DFT results

compound & symmetry & system & functional & remark & result & experiment \\
\hline
zirconium germanate & C2/c, no. 15 & Mn-for-Zr substitution ($\mathrm{Mn_{Zr}}$), substitution level 1/4 & DD-RSH-CAM & - & calculated maximum gap around the Fermi energy 2.782 eV; calculated energy gap between occupied and unoccupied states 2.782 eV; M$_{tot}$ per cell 3 μ_B; maximum local spin moment 3.599 μ_B & - \\
Mg$_{2}$Al$_{4}$Ti$_{2}$SO$_{11}$ & P1, no. 1 & closely spaced impurity pair & HSE06 & doubtful: the cells may differ in a second way, such as a distortion that only some of them made, so their differences needn't come from the stated change & calculated maximum gap around the Fermi energy 3.353 eV; calculated energy gap between occupied and unoccupied states 3.353 eV & - \\
SrCaMgPAs & Cmc21 & N substituting for P, 1 in 6 & r2SCAN & - & calculated maximum gap around the Fermi energy 1.577 eV; calculated energy gap between occupied and unoccupied states 1.577 eV & - \\
RbCrS$_{2}$O$_{8}$ & P$\bar{3}$, no. 147 & N-for-O substitution ($\mathrm{N_{O}}$) (4-fold site), substitution level 1/24 & revM11 & doubtful & calculated maximum gap around the Fermi energy 8.715 eV; calculated energy gap between occupied and unoccupied states 8.715 eV; M$_{tot}$ per cell 8 μ_B; maximum local spin moment 2.904 μ_B & - \\
lithium iridium oxide Li$_{3}$IrO$_{4}$ & P$\bar{1}$, no. 2 & - & LDA & - & calculated maximum gap around the Fermi energy 1.604 eV; calculated energy gap between occupied and unoccupied states 0.101 eV & - \\
TlMo$_{2}$O$_{2}$Cl$_{7}$ & P$\bar{1}$, no. 2 & Sb-for-Mo substitution ($\mathrm{Sb_{Mo}}$) (5-fold site), substitution level 1/8 & r2SCAN & doubtful & calculated maximum gap around the Fermi energy 1.179 eV & - \\
MgCdSSe & Cm & neutral Mg vacancy (next to 1 S and 3 Se), 36-atom cell & HISS & - & calculated maximum gap around the Fermi energy 2.142 eV; M$_{tot}$ per cell 2 μ_B; maximum local spin moment 0.444 μ_B & - \\
h-yttrium indium oxide & - & - & HSE06 & - & calculated maximum gap around the Fermi energy 3.553 eV; calculated energy gap between occupied and unoccupied states 3.553 eV & band gap 3.8 eV (powder, diffuse reflectance edge) \\
Ga2Al3AsSb4 & P1 & - & optB86b-vdW & - & calculated maximum gap around the Fermi energy 0.399 eV; calculated energy gap between occupied and unoccupied states 0.399 eV & - \\
Pb$_{4}$Sn$_{2}$Se$_{5}$Te & P3m1, no. 156 & - & HSE06 & - & calculated maximum gap around the Fermi energy 0.618 eV; calculated energy gap between occupied and unoccupied states 0.618 eV & - \\
Sc2TaNbO8 & P2 & neutral O vacancy (site 4 of 4), 24-atom cell & HSEsol & - & calculated maximum gap around the Fermi energy 3.473 eV; calculated energy gap between occupied and unoccupied states 1.622 eV & - \\
Ca$_{4}$N$_{2}$ClI & R$\bar{3}$m, no. 166 & - & M06-SX & - & calculated maximum gap around the Fermi energy 3.560 eV; calculated energy gap between occupied and unoccupied states 3.560 eV & - \\